revPBE run on monoclinic tungstia (space group P2_1/c, monoclinic) finished: volume = 15 Å³/atom; vs observed: volume 13.22 Å³/atom (diffraction)
r2SCAN-L run on orthorhombic PdSe2 (space group Pbca) finished: volume = 23 Å³/atom; vs observed: volume 21.20 Å³/atom (diffraction)
HSEsol run on rock-salt lanthanum mononitride finished: volume = 18 Å³/atom; vs observed: volume 18.30 Å³/atom (diffraction)
r2SCANh run on LaTe3 (space group Cmcm) finished: volume = 33 Å³/atom